With a learned potential, which relaxed it where DFT didn't, we obtain for SrHg5Te (space group P4/nmm) a volume of the structure optimised with an ML potential alone of 27.55 A^3/atom, a MLIP formation energy of the MLIP-relaxed structure of -0.488 eV per atom and a ML-predicted energy above hull at the ML-relaxed geometry of 89 meV/atom. With r2SCAN+rVV10, we obtain for anti-PbCl2-type Rb₂S a theoretical E_g of 2.6 eV. With a learned potential, which relaxed it where DFT didn't, we obtain for CdV2O6 (space group C2/m) a volume of the structure optimised with an ML potential alone of 13.25 A^3/atom, a MLIP formation energy of the MLIP-relaxed structure of -2.184 eV per atom and a ML-predicted energy above hull at the ML-relaxed geometry of -15 meV/atom. With r2SCAN+rVV10, we obtain for sodium thallium yttrium chloride (NaTl₂YCl₆) (space group Fm-3m) an average volume per atom of 28 A^3/atom. Calculations on the Cs-Pd-Bi compound Cs₂Pd₃Bi₃ (space group P-6m2) (NSP calculation) with r2SCAN+rVV10 yield an average volume per atom of 34 A^3/atom. Calculations on ytterbium magnesium sulfide (YbMg₄S₅) (space group R-3m) with HSE yield a theoretical E_g of 1.9 eV. With GGA-PBEsol, we obtain for Rb2Sr(TeO3)2 (space group R-3) a wavenumber of the strongest IR band of 672 cm^-1, an IR intensity of the strongest mode of 2619 km/mol per formula unit, a total IR intensity per unit volume of 19.29 km/mol per Å³, an IR intensity ratio I_max/ΣI of 61 % and a maximum zone-center phonon frequency without the nonanalytic correction of 727 cm^-1. Calculations on yttrium scandium rhodium phosphide (YScRh₅P₂) (space group P4/mmm) with r²SCAN yield a solar absorptance of a flat surface of 40 %, a localized surface plasmon resonance quality factor −ε_1/ε_2 at 450 nm of 0.33, an optical reflectivity at a wavelength of 450 nm of 57 % and an absolute reflectance anisotropy between polarizations at 450 nm of 4 points. With r2SCAN+rVV10, we obtain for BiCdSe2Cl (space group C2/m) a magnetic moment of 0.0 μB/atom. Calculations on filled skutterudite LaOs₄P₁₂ (space group Im-3) with r2SCAN, Reuss's bound at 300 K yield a bulk modulus in the Reuss approximation at T = 300 K from the r2SCAN meta-GGA of 179 GPa. Experiment gives it a bulk modulus of 190 GPa (powder, high-pressure synchrotron XRD). With r²SCAN, we obtain for barium beryllium sulfide (BaBeS₂) (space group C2/c) an average volume per atom of 23 A^3/atom. With rev-vdW-DF2, we obtain for LiBiOI₂ (space group P4/nmm) an average volume per atom of 26 A^3/atom. Calculations on bismuth cadmium technetium oxide (Bi₂CdTcO₆) (space group R3) with HSE yield a theoretical direct gap E_g^dir of 2.49 eV. Calculations on Ba3TeO6 (space group P21/c) (temperature: 300) with Boltzmann equation in r2SCAN yield an average κ_L at 300 K (BTE, r2SCAN) of 0.65 W/m·K, a lattice thermal conductivity along the least conductive direction at 300 K (BTE, r2SCAN) of 0.57 W/m·K, a κ_ph anisotropy ratio (max/min, 300 K, r2SCAN-BTE) of 1.27, a mean fractional phonon linewidth ⟨Γ/ω⟩ at T = 300 K from r²SCAN of 7.2 % and a r2SCAN coherence fraction κ_C/(κ_P + κ_C) at 300 K of 62 %. With HSE, we obtain for K2NiF4-type Rb₂MgF₄ a theoretical direct gap E_g^dir of 8.88 eV. Calculations on zirconium oxide (Zr₂O) (space group Pnnm) with r²SCAN yield an average volume per atom of 16 A^3/atom.